Computed values

According to DFT (PBEsol), the neutral fluorine vacancy (site 3 of 6) in triclinic sodium copper zirconium fluoride NaCuZr₂F₁₁ (P1̄) (30-atom cell, from the pure elements) (remark: doubtful) has a defect formation enthalpy ΔH_f of 3.16 eV. According to r2SCAN+D3(BJ)-ATM, a substitutional sodium impurity at the magnesium site (next to 1 S and 3 Se) in monoclinic MgCdSSe (Cm) (1 in 8) (remark: doubtful: it includes the strain energy of another functional's geometry) has a ΔE_sub of 2.32 eV. According to r2SCAN+D4, the (010) face of orthorhombic Hg₃Zn₂SeTe₄ (Imm2) (8.9 Å film) has an E_vac − E_CBM of 4.12 eV. At the MS-B86bl level, monoclinic SnGeS₃ (P2₁/c) shows a calculated lowest direct band-gap energy E_dir of 1.823 eV. Experimentally, it has a band gap of 2.23 eV. According to DFT-LDA, the neutral germanium vacancy (site 3 of 5) in monoclinic tin germanide SnGe₃ (C2) (36-atom cell, Sn-rich) (remark: doubtful: it includes the strain energy of another functional's geometry) has a defect formation enthalpy ΔH_f of 2.09 eV. According to hybrid DFT (HSE06), the (010) face of monoclinic Y-Au-Ga compound Y₃Au₄Ga₂ (C2/m) (4.5 Å film) (remark: doubtful: it includes the strain energy of another functional's geometry) has a surface energy γ of 1.23 J m⁻². At the DFT (r2SCAN) level, the (112̄0) face of trigonal PtSbSe (P3m1) (3.9 Å film) (remark: doubtful) shows a mean density of states in a window of roughly ±0.2 eV centred on E_F of 0.778 states/eV per atom. According to r2SCAN+rVV10, Bi substituting for Te in GaAlTeS (P3m1) (1 in 9) (remark: doubtful: the moment doesn't fit the electron count, so bands are partly filled on this k-mesh) has a total spin moment per cell of 0.556 Bohr magnetons and a largest atomic spin magnetic moment of 0.101 Bohr magnetons.